DFT results

2H-tungsten diselenide, (0001) biaxial strain, ε_∥ = +3.6%, ε_⊥ = 0
functional: GFN1-xTB (tight binding)
calculated E_g: 1.12 eV
experiment: unstrained WSe2 (P63/mmc): band gap 1.2 eV (indirect)

orthorhombic C5Dy2Lu2Ni2 in Pmm2
functional: DFT (PBE)
volume: 13.7 Å3/atom

trigonal aluminum phosphate in P3121, in the unit cell of FePO4
functional: DFT-LDA
remark: doubtful
hole conductivity effective mass (directional harmonic mean): 3.382 m0

cubic ordered Ge0.5Sn0.5O2 in F-43m
functional: DFT (PBE)
theoretical density: 2.806 g/cc
mean NN distance: 1.768 Å
a-axis length: 8.455 Å
Sn-site bond length averaged over the 4 nearest neighbours: 1.924 Å

trigonal magnesium tin nitride in P3m1, P = 16 GPa
functional: DFT (PBEsol)
remark: without LO-TO splitting
highest-frequency Γ mode without LO–TO splitting: 713 cm⁻¹

tetragonal strontium aluminum tantalate in P4/mmm, +1% equibiaxial strain in (001)
functional: DFT (r2SCAN)
remark: doubtful
m_e*: 0.44 m0

SnSi2 in C2/m
functional: SCAN
electronic density of states near the Fermi level (within about 0.4 eV): 0.128 states/eV per atom

Mg7ZnSe6Te2 in Amm2
functional: PBE+D3(BJ)+U
m_e*: 0.19 m0

fluorite-type tin dioxide
functional: DFT-LDA
volume: 10.6 Å3/atom
experiment: SnO2 (P42/mnm): volume 11.97 Å³/atom (diffraction)

orthorhombic ordered Sn0.5Ge0.5S in Pmc21
functional: PBE+rVV10L
remark: doubtful: it includes the strain energy of another functional's geometry
formation energy from the elements: -0.44 eV atom⁻¹

monoclinic BrClN2Th2 in P21/m, +3% equibiaxial strain in (001)
functional: r²SCAN+rVV10
strain energy: 15.17 meV per atom
avg. in-plane stress (+ = tension): 3.809 GPa

monoclinic N6NbTa5 in Cm
functional: PET-OMat-S (machine-learned potential)
volume: 11.6 Å3/atom

orthorhombic ordered Sc0.6Al0.4N in Immm, [100]–[001] shear strain: +3%
functional: DFT (PBEsol)
hole conductivity effective mass (directional harmonic mean): 0.408 m0
strain energy: 3.261 meV per atom
τ: 3.462 GPa

osbornite (titanium nitride), -2% equibiaxial strain in (110)
functional: PET-MAD-S 1.6 (machine-learned potential)
strain energy: 12.05 meV per atom
avg. in-plane stress (+ = tension): -10.42 GPa

rhombohedral Li2NbO6Ta in R3, R3-ordered, unlike-pair fraction 23%
functional: RPBE
remark: doubtful: it includes the strain energy of another functional's geometry
energy difference ΔE with respect to the R3 arrangement having 100% dissimilar-atom pairs: 131.8 meV per atom

BaPd2As2 in C2/m, on the lattice of BaNi2As2
functional: AM05
electronic density of states near the Fermi level (within about 0.2 eV): 0.737 states/eV per atom

trigonal GePb in P3m1
functional: DFT-LDA
calculated E_g: 0.00 eV

orthorhombic AlAsIn4P4 in Imm2
functional: MACE-MPA-0 (machine-learned potential)
volume: 25.9 Å3/atom

rhombohedral CGe3 in R3m
functional: rev-vdW-DF2
remark: without LO-TO splitting
highest-frequency Γ mode without LO–TO splitting: 585 cm⁻¹

MgCdZn2Se4 in Pm
functional: DFT (PBE)
m_e*: 0.11 m0

rhombohedral AsGa4P2Sb in R3m, in the unit cell of In4P2AsSb
functional: DFT (r2SCAN)
calculated E_g: 0.00 eV

orthorhombic HfSi3Ti2 in Cmmm, P = 4 GPa
functional: DFT (r2SCAN)
remark: doubtful
electronic density of states near the Fermi level (within about 0.2 eV): 0.482 states/eV per atom

rhombohedral ordered CdS0.5Se0.5 in R3m
functional: PET-OMat-S (machine-learned potential)
volume: 28.0 Å3/atom

orthorhombic NbO4Ru in Cmmm
functional: HSEsol
calculated E_g: 0.00 eV